crystal, space group, system, method, remark, atomic volume [Å^3/atom], measured
NiAu₂Fe, "P4/mmm, no. 123", -, GGA-PBE, not the ground state, 14.9, -
Li2CaSiO4, P3121, +1.2% uniaxial strain along [0001], rigid-ion Morse (force field), -, 11.1, unstrained Li2CaSiO4 (I-42m): volume 10.33 Å³/atom (diffraction)
AlAg₃, "Pmmn, no. 59", -, GGA-PBEsol, -, 16.2, -
Si₄GeSn₃, "Cm, no. 8", -, GGA-PBEsol, -, 25.3, -
C₅Si₇, "P3m1, no. 156", P = 6 GPa, PET-OMAD-S (machine-learned potential), -, 11.2, -
ScInGeSiO7, P1, -, DFT-LDA, -, 11.9, -
AgCuIn2Se2S2, P-4, +0.8% biaxial strain in the (100) plane, PET-MAD-S 1.6 (machine-learned potential), -, 24.6, -
MoW₂, "P3̄m1, no. 164", under biaxial strain of -1.5% in the (0001) plane, GGA-PBEsol, -, 15.4, -
Ga₃ScO₆, "Cm, no. 8", -, GGA-PBEsol, -, 11.2, -
Ta4WC5, I4/m, -, PET-OMAD-S (machine-learned potential), -, 10.8, -
LaIr3, R-3m, +1% uniaxial strain along [1-100], GGA-PBEsol, -, 18.2, -
MoRuN₂, "P3̄m1, no. 164", -, GGA-PBEsol, -, 9.7, -
TiW3, P2/m, -0.75% uniaxial strain along [001], DFT-LDA, -, 15.2, -
NbTa₂Ge₃Si₃, "C2, no. 5", +1.5% [100] uniaxial strain, GGA-PBEsol, -, 15.2, -
Hg4SSe3, Pm, -, Stillinger-Weber (force field), -, 27.3, -
Ni3Au3Sn2, R-3m, -, GGA-PBEsol, -, 15.8, -
Zr₃GeO₈, "I4̄2m, no. 121", under biaxial strain of +2.4% in the (001) plane, rigid-ion Morse (force field), -, 11.5, unstrained Zr3GeO8 (I-42m): volume 10.91 Å³/atom (diffraction)
HfTeF₂, "P4/mmm, no. 123", -, MS2, -, 23.5, -
W₃NbC₄, "Imm2, no. 44", under biaxial strain of -1.5% in the (100) plane, GGA-PBE, -, 10.6, -
ZnCdO₂, "P3m1, no. 156", under biaxial strain of -1.5% in the (0001) plane, GGA-PBEsol, -, 13.7, -
GeSi₃, "Imm2, no. 44", -, GGA-PBEsol, -, 20.7, -
Al₄Ba₂AsP₃, "P2₁, no. 4", -, PET-OMat-S (machine-learned potential), -, 25.2, -
SnW₃S₄Se₄, "Pmm2, no. 25", -, GFN1-xTB (tight binding), doubtful: it relaxed to a cell whose proportions differ from the given one's by over 8%, 18.5, -
ZrTi2N3, Immm, +0.5% biaxial strain in the (001) plane, GGA-PBEsol, -, 10.3, -